DFT results

We ran HSE06 on CaCd (space group Pnma) (at the lattice parameters of CaZn) and found that its calculated Eg is 0.00 eV.
When Pb4SbAsBr2 (space group I-4m2) (+4.5% isotropic strain within the (001) plane) is calculated with HSE06, the calculated Eg is 0.17 eV.
When C16H6N4O4 (space group P2_1) (pressure: 1.5 GPa) is calculated with PBE0, the calculated minimum direct band gap is 2.739 eV.
We ran r2SCAN+SOC on Zn2GaMg (space group Pmma) (uniaxially strained by -1% along [001]) and found that its electronic DOS in a window of about ±0.2 eV centered on the Fermi energy is 0.291 states/eV per atom.
We ran HSE06 on CsLaCdTe3 (space group Cmcm) and found that its calculated minimum direct band gap is 2.485 eV.
We ran PBEsol on Ta9Cu (space group Cmmm) (on the lattice of V9Cu) and found that its calculated Eg is 0.00 eV.
In experiments on YS (Fm-3m), the bulk modulus is 96.95 GPa (single crystal, from ultrasonic single-crystal elastic constants). When rock-salt YS (space group Fm-3m) is calculated with vdW-DF3-opt1, the B0 is 103 GPa.
When ilmenite-type ZnGeO3 (space group R-3) is calculated with PBEsol, the cell volume per atom is 9.9 Å³ per atom.